DFT results

## MgCu2O4 (I41/a)
r2SCAN results
V/N: 9.6 Å³/atom

## BaCuScS3 (Cmcm), elements: metals
r2SCAN results
lowest antisite pair formation energy: 2.34 eV

## ordered AgSn0.25Ge0.75PH3I2Br (P1)
HSE06 results
calculated bandgap: 2.60 eV

## TiO2 (Pbcn)
r2SCAN results
calculated smallest direct band-gap energy Eg,dir: 2.86 eV
lab value: TiO2 (anatase, I41/amd): smallest direct gap 3.98 eV (experiment quoted from earlier work)

## Cr7FeN16 (P-6m2)
r2SCANh results
heat of formation: -0.07 eV atom⁻¹

## ordered Mg0.5Zn0.5O (P4/mmm)
G0W0 from r2SCAN, before the exciton results
calculated G0W0 band gap without excitonic effects: 4.18 eV

## Pd2LaBa (P21/m)
r2SCAN results
V/N: 28.1 Å³/atom

## Ru3TcO (P-3m1)
r2SCAN results
V/N: 13.0 Å³/atom

## Na3GaH2P2O9 (C2/m)
HSE06 results
calculated bandgap: 6.09 eV

## MnTe2O5 (Pbcn)
r2SCAN+U results
heat of formation: -1.43 eV atom⁻¹

## Sb2SiO5 (Cmc21)
r2SCAN results
electron density-of-states effective mass: 0.51 m_0
m*_DOS,h: 5.19 m_0
minimum interband spacing to the next-higher band over near-edge electron states: 0.28 eV
smallest principal value of the conduction-band effective mass tensor: 0.41 m_0
largest principal value of the conduction-band effective mass tensor: 0.61 m_0
magnitude of the exchange splitting of the conduction band edge: 0.00 eV

## Al3Fe5 (Cmmm), H_i
r2SCAN results
total magnetic moment of the cell with one extra H atom relative to the pristine cell: -0.57 μB
decrease in total magnetic moment on adding one H atom: 0.57 μB